compound & space group & case & measured & method & remark & result \\
\hline
ordered Cd$_{0.5}$Zn$_{0.5}$S & P$\bar{4}$m2 & under uniaxial strain of +2% in the [110] direction & - & DFT (PBEsol) & - & mean atomic volume 22 Å³ per atom \\
wurtzite Si$_{0.5}$Ge$_{0.5}$ & P6$_3$mc & under uniaxial strain of -2.4% in the [11$\bar{2}$0] direction & - & DFT-LDA & - & minimum optical phonon frequency ω$_{min}$ at the Γ point (imaginary modes negative) 70.78 1/cm \\
demicheleite-(Br) (BiSBr) & Pnma & +3% biaxial strain in the (100) plane & BiSBr (Pnma): smallest direct gap 1.97 eV (nanostructure, diffuse reflectance) & HSE06@PBE & - & theoretical smallest direct gap 2.655 eV \\
MgMnSe2 & P-4m2 & at 1.5 GPa & - & DFT (PBE) & - & a-axis length 4.134 angstrom; cell length c 5.852 angstrom; theoretical density 3.939 g/cm³; ⟨d$_{NN}$⟩ 2.517 angstrom; min. Se–1NN distance 2.501 angstrom; distance from selenium to the furthest atom in its first coordination sphere 2.564 angstrom \\
Co$_2$PtNiSi$_4$ & Pm & biaxially strained by +1% in the (010) plane & - & DFT (PBEsol) & - & DOS near E$_F$ (about ±0.2 eV) 0.324 states/eV per atom; strain energy per atom 1.223 meV/atom; average in-plane stress (tensile positive) 1.372 GPa \\
MoP & P63/mmc & -1.5% biaxial strain in the (10-10) plane & unstrained MoP (P-6m2): volume 14.35 Å³/atom (diffraction) & DFT (PBEsol) & - & mean atomic volume 14 Å³ per atom \\
H$_4$MgZnO$_4$ & C2/m & - & - & LDA+U & doubtful & hole effective mass (harmonic mean over directions) 1.308 m0 \\
BiSbSe$_2$Te & R3m & - & - & DFT-LDA & doubtful: the gap is so narrow that the bands may be inverted & electron effective mass 0.10 m0 \\
A15 Ti$_3$Ir & - & ε = -2.4% along [111], all other strain components zero & - & DFT (PBE) & without LO-TO splitting & highest phonon wavenumber at q = 0 (without LO–TO splitting) 331 1/cm \\
Zn$_3$InGaO$_6$ & R3m & under uniaxial strain of +1.5% in the [0001] direction & - & PET-MAD-S 1.6 (machine-learned potential) & - & mean atomic volume 12 Å³ per atom \\
ReO3-type tungsten trioxide & - & biaxially strained by +1.6% in the (110) plane, cell otherwise fixed & unstrained WO3 (P21/c): band gap 2.6 eV & GW (G0W0 from PBE) & - & theoretical bandgap energy 1.0 eV \\
GeZnSSe & P$\bar{6}$m2 & P = 1.5 GPa & - & rev-vdW-DF2 & - & change in cell volume -5.915 % \\
NbW$_2$S$_5$Se & - & free-standing 2D crystal, -1.5% uniaxial strain along the shortest lattice vector & - & DFT (PBE) & - & lateral strain ε$_{lat}$ (in-plane) 0.347 % \\
ordered Sn$_{0.5}$Si$_{0.5}$O$_2$ & C2 & - & - & DFT-LDA & - & mean atomic volume 17 Å³ per atom \\
Se$_5$Te & C2 & biaxially strained by +1.5% in the (010) plane & - & DFT-LDA & - & strain energy per atom 2.941 meV/atom; average in-plane stress (tensile positive) 1.251 GPa \\
FeTeS & P2$_1$/c & under uniaxial strain of +2% in the [010] direction & - & DFT (PBE) & - & theoretical bandgap energy 0.0 eV \\
HfC (hafnium carbide) & P6$_3$mc & - & HfC (cubic, Fm-3m): density 12.7 g/cm³ & DFT (PBEsol) & - & theoretical density 11.05 g/cm³; ⟨d$_{NN}$⟩ 2.182 angstrom; a-axis length 3.781 angstrom; cell length c 9.251 angstrom; mean distance between the hafnium site and the 4 closest atoms 2.208 angstrom \\
Cd$_5$Hg$_3$S$_7$Se & R3m & - & - & revPBE+D3(BJ) & doubtful: it includes the strain energy of another functional's geometry & formation energy -0.5 eV atom⁻¹ \\
CaCdAsBr & P-6m2 & - & - & PBEsol0 & - & theoretical bandgap energy 1.1 eV \\
Li$_2$TaSbO$_6$ & R3 & - & - & PET-OMat-S (machine-learned potential) & - & bulk modulus 141 GPa \\
Mn$_2$NiCo & Pmm2 & - & - & PET-OMat-S (machine-learned potential) & - & mean atomic volume 11 Å³ per atom \\
CoNiSi$_4$ & R$\bar{3}$m & - & - & DFT (PBEsol) & - & formation energy -0.6 eV atom⁻¹ \\
InGa$_2$AlSb$_4$ & R3m & - & - & DFT (PBEsol) & - & a-axis length 4.407 angstrom; cell length c 43.19 angstrom; theoretical density 5.269 g/cm³; ⟨d$_{NN}$⟩ 2.672 angstrom \\
bismuth-IV & - & biaxially strained by -1% in the (001) plane & unstrained Bi (R-3m): volume 35.38 Å³/atom (diffraction) & DFT (PBE) & - & mean atomic volume 32 Å³ per atom \\
Ti$_2$NbVO$_8$ & Cmm2 & under uniaxial strain of +3.6% in the [010] direction & - & DFT (PBE) & doubtful: the average over energy may be far from the value at the Fermi level itself, and can even change the other way & DOS near E$_F$ (about ±0.4 eV) 0.350 states/eV per atom; spin polarization around the Fermi energy 85.42 % \\
tetragonal RuHfSn₂O₆ & P4/mmm & at 4 GPa & - & DFT (PBEsol) & - & magnetic moment per atom 0.1 μ_B/atom \\
Li2CO3 & P63/mmc & - & Li2CO3 (C2/c): optical gap 7.5 eV (roughly, between 7.1 and 7.6 eV by the onset's assumed shape, at 295 K, by reflection electron energy loss spectroscopy) & r2SCAN meta-GGA & - & theoretical smallest direct gap 4.864 eV \\
Sc$_2$InGaO$_6$ & P$\bar{3}$m1 & - & - & DFT (PBE) & - & a-axis length 3.394 angstrom; cell length c 12.57 angstrom; theoretical density 4.905 g/cm³; ⟨d$_{NN}$⟩ 2.081 angstrom \\
TaSnS$_3$Te & P3m1 & - & - & PBE+D3(BJ) & - & theoretical density 6.579 g/cm³; ⟨d$_{NN}$⟩ 2.596 angstrom; a-axis length 3.528 angstrom; cell length c 12.25 angstrom; mean distance between the tin site and the 6 closest atoms 2.607 angstrom \\
In$_2$GaPSb$_2$ & C2/m & - & - & DFT (PBE) & - & mean atomic volume 27 Å³ per atom \\
SnMoS$_4$ & P$\bar{6}$m2 & - & - & MACE-MPA-0+D3(BJ) (machine-learned potential) & without LO-TO splitting & highest phonon wavenumber at q = 0 (without LO–TO splitting) 425 1/cm \\
HgIn$_2$S$_4$ (mercury indium sulfide) & I$\bar{4}$ & P = 2 GPa & HgIn2S4 (spinel, Fd-3m) at ambient pressure: band gap 2.0 eV (300 K, direct, optical) & HSE06@PBE & - & theoretical bandgap energy 2.0 eV \\